DFT results

PET-MAD-S 1.6 (machine-learned potential) predicts that Ga6AlBi7 (R3m, rhombohedral) has a G_Hill of 23.80 GPa, an isotropic Young's modulus in the Voigt–Reuss–Hill (VRH) scheme of 60.33 GPa, a single-crystal elastic constant C11 of 80.78 GPa, a single-crystal elastic constant C12 of 27.57 GPa, a single-crystal elastic constant C13 of 21.85 GPa and a single-crystal elastic constant C33 of 85.49 GPa. DFT-LDA predicts that LiIrO2 (P-3m1, trigonal) has an E_f of -1.21 eV per atom. HSE06 hybrid DFT predicts that Hg3Cu (I4/mmm, tetragonal) has a computed bandgap energy of 0.00 eV. HSE06 hybrid DFT gives Ga2InNSb2 (Cm) a volume per atom of 23.4 Å³ per atom. AM05 predicts that body-centered cubic molybdenum (uniaxial strain ε = +1.5% along [001]) has a basal-plane ρλ of 5.903 10⁻¹⁶ Ω m², a c-axis resistivity–mean free path product of 6.012 10⁻¹⁶ Ω m², an E_strained − E_unstrained of 4.750 meV per atom and a uniaxial stress (+ tensile, − compressive) of 6.381 GPa. r2SCAN meta-GGA predicts that In2S3 (diindium trisulfide) (Imm2, orthorhombic) (uniaxial strain ε = -1% along [100]) has an E_strained − E_unstrained of 0.565 meV per atom and a uniaxial stress (+ tensile, − compressive) of -0.653 GPa. vdW-DF3-opt1 gives MgZnNa2F6 (Fm-3m, cubic) an average electron effective mass of 0.52 m_e. SevenNet-0 (machine-learned potential) gives A15 trimolybdenum silicide an E_f of -0.44 eV per atom. In the lab, Mo3Si (Pm-3n) shows a formation enthalpy of -125.2 kJ/mol (298 K, combustion calorimetry). HSE06 hybrid DFT gives Be3Cd3Se2Te4 (P3m1, trigonal) a D_calc of 5.363 g/cm^3, a nearest-neighbor distance averaged over all atoms of 2.520 angstrom, a unit cell dimension a of 4.164 angstrom, a unit-cell parameter c of 21.29 angstrom and a mean Be-site bond distance (CN = 4) of 2.465 angstrom. DFT (PBEsol) gives LaTlSe2 (P63/mmc, hexagonal) an average electron effective mass of 0.98 m_e. HSE06 hybrid DFT gives Cs2Sn2Br2Cl3I (Amm2, orthorhombic) an average electron effective mass of 0.22 m_e. optB88-vdW predicts that Co3CuAl2 (P4mm, tetragonal) (biaxial ε∥ = -1.5%, (001) plane) has a magnetic moment per atom of 0.40 μB per atom.